First-principles data

At the r2SCAN level, cesium tetrafluoroaluminate (space group I4₁/a) shows a volume per atom of 20 Å³ per atom. As measured, CsAlF4 (P-62m) has a volume of 16.12 Å³/atom (diffraction).
At the r²SCAN+rVV10 level, perovskite sodium iron trifluoride shows a calculated energy band gap of 1.3 eV.
According to r2SCAN, PtMnK₄S₄ (space group C2/c) has a largest atomic magnetic moment of 4.12 Bohr magnetons, a saturation magnetisation μ_0M_s of 0.00 T and a min(E_non-FM) − EFM of -2.4 meV per magnetic atom.
According to r2SCAN, Mn₄Cs₃P₃Cl₂ (space group P4/mmm) has a calculated smallest direct band-gap energy Eg,dir of 0.59 eV.
According to r2SCAN, GdB₂C₂ (space group P4/mbm) has a net spin moment of 0.0 μB/atom.
According to r2SCAN, InPt₄Gd (space group F4̄3m) has a shear elastic modulus of 59.1 GPa and a Young's modulus (Y) of 159 GPa.
According to r²SCAN+U, FeCa₂O₄ (space group C2/m) has a net spin moment of 0.0 μB/atom.
At the r2SCAN level, OsRhSr₂O₆ (space group I4/m) shows an E_f of -2.0 eV per atom.
At the PBE level, CrOsB8 (space group P21212) shows an E_f of -0.1 eV per atom.
According to HSE06, Li2SnBr6 (space group R-3) has a calculated smallest direct band-gap energy Eg,dir of 3.17 eV.
At the an optimally tuned hybrid with spin-orbit coupling level, Sc₄Lu₃TlO₁₂ (space group Pm) shows a calculated energy band gap of 4.3 eV.
According to r²SCAN+rVV10, Li3CaMnN3 (space group R-3) has a largest atomic magnetic moment of 1.61 Bohr magnetons, a saturation magnetisation μ_0M_s of 0.00 T and a min(E_non-FM) − EFM of -95 meV per magnetic atom.